Crystal; Space group; Method; r2SCAN superconducting critical temperature from the anisotropic Eliashberg equations [K]; lab value
rock-salt ZrN; Fm-3m; anisotropic Eliashberg theory in r2SCAN; 14.3; superconducting temperature = 10 K
B2Ti2Zn; No. 65; anisotropic Eliashberg theory in r2SCAN; 0.0; -
GeHoPt; No. 62; anisotropic Eliashberg theory in r2SCAN; 1.1; -
CO2Sc3; No. 71; anisotropic Eliashberg theory in r2SCAN; 0.0; -
Pd3S4Y; No. 223; anisotropic Eliashberg theory in r2SCAN; 2.3; -
ErGePt; No. 62; anisotropic Eliashberg theory in r2SCAN; 1.0; -
CaTi2N3; Immm; anisotropic Eliashberg theory in r2SCAN; 1.9; -
AsSc4Se3; No. 221; anisotropic Eliashberg theory in r2SCAN; 2.0; -
N3Sc2Ti; No. 139; anisotropic Eliashberg theory in r2SCAN; 10.6; -
B2Rh5; No. 15; anisotropic Eliashberg theory in r2SCAN; 2.9; -
ScZr4N4; C2/m; anisotropic Eliashberg theory in r2SCAN; 5.5; -
Ga3ZnZr4; No. 25; anisotropic Eliashberg theory in r2SCAN; 0.3; -